Computed values

When CdFe2O(PO4)2 (space group Pnma, #62) is calculated with r2SCAN+U, the max. atomic moment is 4.01 μB, the saturation magnetic polarisation Js is 0.00 T and the energy by which FM order is favored over the best competing order is -91 meV per magnetic atom.
When MnPt11Ge24 (space group P2/m) is calculated with PBEsol, the max. atomic moment is 2.20 μB, the saturation magnetic polarisation Js is 0.00 T, the abs((N_↑ − N_↓)/(N_↑ + N_↓)) at EF is 0.00 % and the energy by which FM order is favored over the best competing order is -4 meV per magnetic atom.
When wolframite-type iron(II) tungstate is calculated with r2SCAN+rVV10, the max. atomic moment is 3.40 μB, the saturation magnetic polarisation Js is 0.00 T and the energy by which FM order is favored over the best competing order is -22 meV per magnetic atom. As measured, it has an ordered moment of 4.75 μB (for Fe, 30 K, neutron powder diffraction).
We ran r2SCAN+U on CoSn(BO3)2 (space group R-3, #148) (remark: the magnetic order is undecided) and found that its max. atomic moment is 2.66 μB, its saturation magnetic polarisation Js is 0.36 T and its energy by which FM order is favored over the best competing order is 0.0 meV per magnetic atom. In experiments on it, the saturation moment per atom is 0.213 μB (powder, in a saturating field, 1.8 K, saturation magnetization in fields up to 14 T).
When Cs24SrPr7O24 (space group Cm, #8) is calculated with r2SCAN0 (remark: 4f moments left out; the magnetic order is undecided), the max. atomic moment is 0.50 μB and the saturation magnetic polarisation Js is 0.01 T.
We ran r2SCAN+U on Ga7Ti8SbF48 (space group P-1, #2) (remark: the magnetic order is undecided) and found that its max. atomic moment is 0.73 μB, its saturation magnetic polarisation Js is 0.11 T and its energy by which FM order is favored over the best competing order is 0.0 meV per magnetic atom.
We ran r2SCAN+rVV10 on Nb5S8 (space group C2/m) and found that its max. atomic moment is 0.74 μB, its saturation magnetic polarisation Js is 0.00 T, its abs((N_↑ − N_↓)/(N_↑ + N_↓)) at EF is 0.00 % and its energy by which FM order is favored over the best competing order is -77 meV per magnetic atom.
When Sr3AlO (space group P4/mmm) is calculated with r2SCAN, the max. atomic moment is 0.31 μB, the saturation magnetic polarisation Js is 0.00 T, the abs((N_↑ − N_↓)/(N_↑ + N_↓)) at EF is 0.00 % and the energy by which FM order is favored over the best competing order is -5 meV per magnetic atom.